CuTlSe2 (space group I-42d) by PBEsol+U → V/N 25.3 Å^3/atom [measured: volume 24.81 Å³/atom (diffraction)]
Ti2InC (space group P63/mmc) by DFT-HSE06 → V/N 14.8 Å^3/atom
Al3BPAsSb2 (space group Amm2) by DFT-PBEsol → V/N 22.6 Å^3/atom
Br6 F3 Lu2 Y1 (space group C2/m), uniaxial strain ε = +0.5% along [001] by rVV10 → V/N 27.7 Å^3/atom
BeHgCd2S4 (space group R3m) by DFT-PBEsol → V/N 22.1 Å^3/atom
monoclinic copper germanium sulphide, -0.75% biaxial strain parallel to (001) by HISS → V/N 18.2 Å^3/atom
tin germanide SnGe (space group P-3m1), +1.6% biaxial strain parallel to (0001) by BEEF-vdW → V/N 31.8 Å^3/atom
As1 Cl1 Te1 (space group C2/m) by optB88-vdW → V/N 28.4 Å^3/atom
calcium magnesium zinc oxide Ca4MgZnO6 (space group C2/m) by DFT-HSE06 → V/N 12.3 Å^3/atom
Bi3 In4 Sb1 (space group P-43m) by PET-OMAD-S (machine-learned potential) → V/N 37.1 Å^3/atom
ZrAgAl intermetallic (space group P-6m2) by DFT-PBEsol → V/N 18.2 Å^3/atom
Cu2 Si1 Te3 (space group Cmc21) by DFT-PBEsol → V/N 25.4 Å^3/atom
CaAuAl intermetallic (space group P4/nmm) by PET-MAD-S 1.6 (machine-learned potential) → V/N 22.4 Å^3/atom
TiSeTe (space group P-3m1) by r²SCAN+rVV10 → V/N 24.6 Å^3/atom
Ga3 In1 P2 Sb2 (space group P-4m2) by DFT-PBEsol → V/N 25.5 Å^3/atom
As1 Ga2 In2 Sb3 (space group Pmm2) by DFT-HSE06 → V/N 30.3 Å^3/atom
rock-salt lead(II) telluride by WC → V/N 33.9 Å^3/atom [measured: volume 33.90 Å³/atom (diffraction)]
Ge3 S8 Sn1 (space group C2/m) by PET-MAD-S 1.6+D3(BJ) (machine-learned potential) → V/N 20.5 Å^3/atom
cobalt nickel phosphide CoNiP (space group P4/nmm) by r²SCAN+rVV10 → V/N 10.9 Å^3/atom
MgYAuGa intermetallic (space group F-43m), uniaxial strain ε = -1% along [110] by DFT-r2SCAN → V/N 20.3 Å^3/atom
Mg3 Se3 Te1 Zn1 (space group Pm) by DFT-PBEsol → V/N 26.8 Å^3/atom
calcium tin lead telluride Ca3SnPb2Te6 (space group C2/m) by DFT-PBEsol → V/N 32.1 Å^3/atom
Ag2 C3 Cu1 N3 Se3 (space group Cm) by SevenNet-0 (machine-learned potential) → V/N 24.0 Å^3/atom
Hf1 Li1 N1 O1 (space group P-6m2) by DFT-r2SCAN → V/N 11.8 Å^3/atom
indium aluminum oxide InAlO3 (space group P63/mmc), under an applied pressure of 3 GPa by SevenNet-l3i5 (machine-learned potential) → V/N 11.1 Å^3/atom
cesium strontium aluminum iodide CsSrAlI6 (space group P312) by rSCAN → V/N 51.5 Å^3/atom
IrPtAl2 (space group Pmmm) by optB88-vdW → V/N 14.5 Å^3/atom
Mg2SiSe4 (space group Fd-3m) by r²SCAN+D3(BJ) → V/N 21.8 Å^3/atom
V8Ni3Pd intermetallic (space group C2/m) by SG4 → V/N 12.4 Å^3/atom
Ti4Mo3Ir intermetallic (space group Pmmm) by DFT-PBEsol → V/N 15.0 Å^3/atom
magnesium cadmium telluride Mg3CdTe4 (space group P-43m) by DFT-PBEsol → V/N 33.6 Å^3/atom
Ba2AlTaO6 (space group Fm-3m) by DFT-r2SCAN → V/N 12.7 Å^3/atom